| Crystal | Space group | Case | Functional | Remark | Calculated band-gap energy [eV] | experimental value |
|---|---|---|---|---|---|---|
| Al<sub>2</sub>LuLaO<sub>6</sub> | P4/mmm | under 6 GPa | optB88-vdW | - | 3.3 | - |
| Zn3S2Se | I-4m2 | -1.5% biaxial strain in the (001) plane | HSE06@PBE | - | 2.9 | - |
| Zr3Mo2N5 | R-3m | at 6 GPa | r²SCAN | - | 0.0 | - |
| AlGaO<sub>3</sub> | R-3c | - | PBE0@PBE | - | 5.5 | AlGaO3 (alloy, R-3c): band gap = 6.45 eV (film, XPS energy-loss onset) |
| Cu<sub>3</sub>AgO<sub>2</sub> | R-3m | - | HSE06 | - | 1.9 | - |
| VHfO<sub>4</sub> | P2<sub>1</sub> | - | HSE06 | doubtful: the step to a band edge, which was taken from another method's bands, may not hold here | 2.0 | - |
| Cu<sub>2</sub>TaTi | Pmmm | keeping the TiTaAl<sub>2</sub> lattice | PBEsol | - | 0.0 | - |
| SnCdTe<sub>3</sub> | R3m | - | PBEsol | - | 0.0 | - |
| TaLiO<sub>3</sub> | P4/mbm | - | LDA | - | 2.2 | TaLiO3 (R3c): band gap = 4.8 eV |
| ordered Ga<sub>0.75</sub>Al<sub>0.25</sub>P | Amm2 | - | GW (G0W0 from PBEsol) | - | 2.1 | - |
| Zr<sub>2</sub>SrBaO<sub>6</sub> | Amm2 | (100) plane strained biaxially by -3% | HSE06@PBE | - | 5.1 | - |
| Sn2Zr2SSe7 | P3m1 | - | HSEsol | - | 1.0 | - |